First-principles data

With DFT-PBE, we obtain for a Mo-for-Ti substitution (Mo(Ti)) in TiAu₄ (C2/m, monoclinic) (1 in every 6 substituted) a cell parameter a of 9.287 Å, a length of lattice vector b of 4.030 Å, a length of lattice vector c of 6.572 Å, a mean distance between the dopant and its 12 nearest neighbours of 2.904 Å and a ΔV/V (per-atom volumes) of 0.255 %.
With DFT-PBE, we obtain for a neutral N vacancy (site 2 of 4) in WMoN2 (P3m1) (32-atom cell, from the pure elements) an E_form of 1.18 eV.
With MACE-MPA-0 (machine-learned potential), we obtain for neutral H at an interstitial site (Hᵢ) in ordered LiTa₀.₅Nb₀.₅O₃ (R3, rhombohedral) (40-atom cell, μi = μi(pure element)) an E_form of 0.19 eV.
Calculations on a neutral Te-on-Bi antisite (Te(Bi)) in a sheet of BiSbTe₃ (35-atom cell, μi = μi(pure element)) with DFT-PBE yield an E_form of 1.33 eV.
Calculations on the (010) surface of SnGeO4 (Cmmm) (6.6 Å film) with PW91 yield a computed energy gap of 1.16 eV.
Calculations on the (11-20) surface of SrAgAs (P63/mmc) (8.9 Å film) with DFT-PBE (remark: doubtful: it includes the strain energy of another functional's geometry) yield a surface energy of 0.77 J/m².
With DFT-r2SCAN, we obtain for a sheet of Sn2PtS3Se3 (Cm) (1 layer) (remark: doubtful) a CBM depth below vacuum of 4.77 eV.
Calculations on MgCdIn4O8 (F-43m) with PBEsol+D3(BJ) (remark: doubtful) yield a mh* (harmonic average over directions) of 8.890 m_0.
With DFT-PBE, we obtain for the (11-20) surface of chromium nitride (P-6m2, hexagonal) (5.4 Å thick film) a N(E) within ~0.2 eV of EF of 0.842 states/eV per atom.
With PBE0@PBE, we obtain for the (11-20) surface of AlHfN₂F (P-6m2, hexagonal) (6.6 Å thick film) a computed energy gap of 1.93 eV.
Calculations on a neutral Ag vacancy in AgCu2Sn (P21/m) (32-atom cell, from the pure elements) with DFT-r2SCAN yield an E_form of 0.29 eV.
Calculations on the (110) surface of CrTi₃ZrN₅ (I4mm, tetragonal) (4.3 Å thick film) with DFT-PBEsol yield a WF of 2.73 eV.
Calculations on the (110) surface of Fe₂CoNi (Pmmm, orthorhombic) (5.9 Å thick film) with DFT (LDA) yield a surface energy of 2.86 J/m².
Calculations on ordered Mg₀.₂₅Zn₀.₇₅O (Pm-3m, cubic) with DFT-PBE yield a maximum zone-centre vibrational frequency of the computational cell of 455.8 1/cm and an energy of mixing ΔE_mix (reference states: MgO and ZnO, both in space group Fm-3m) of -4.057 meV atom⁻¹.
With DFT-PBEsol, we obtain for a neutral vacancy on the As sublattice (V(As)) in a sheet of boron arsenide (32 atoms per supercell) a total spin magnetic moment of the cell of 1 μB and a maximum atom-resolved spin moment of 0.159 μB.
Calculations on NaCl-type tin selenide with DFT-r2SCAN (remark: doubtful: it includes the strain energy of another functional's geometry) yield a formation energy per atom of -0.40 eV per atom. As measured, SnSe (Pnma) has a formation enthalpy of -0.472 eV/atom.
Calculations on Ta2Mo2AsP3 (Cm) with DFT-PBEsol yield a cell volume per atom of 15.2 Å^3/atom.
Calculations on a Ce-for-La substitution (Ce(La)) in hexagonal lanthanum oxide (1 in every 12 substituted) with AM05+U yield a computed gap between the highest occupied and lowest unoccupied levels of 2.044 eV.
Calculations on CdZnO2 (P3m1) with DFT-PBEsol yield a cell parameter a of 3.376 Å and a length of lattice vector c of 16.87 Å.
With HSE06@PBE, we obtain for the (001) surface of thenardite (Na2SO4) (Fddd) (6.2 Å film) a CBM depth below vacuum of 2.05 eV.
With DFT-r2SCAN, we obtain for a neutral vacancy on the Ir sublattice (V(Ir)) in cubic Laves phase SrIr₂ (24 atoms per supercell) an average outward relaxation of the first-neighbor shell around the defect of 0.094 Å and a largest displacement magnitude among host-lattice atoms of 0.156 Å.
With HSE06@PBE, we obtain for the (11-20) surface of NaBiS2 (R-3m) (4.0 Å film) a computed energy gap of 3.06 eV. Experimentally, NaBiS2 (alloy, Fm-3m) has a band gap of 1.4 eV (nanostructure, optical absorption).
With DFT-PBEsol, we obtain for a (110) film of zinc sulfide (≈10 Å thick, S → Te substitution at the outermost S sites) a valence band maximum below the vacuum level of 4.60 eV.
With DFT-PBE, we obtain for ZnFeNiO₄ (Imma, orthorhombic) a cell parameter a of 5.804 Å, a length of lattice vector b of 5.826 Å and a length of lattice vector c of 8.361 Å.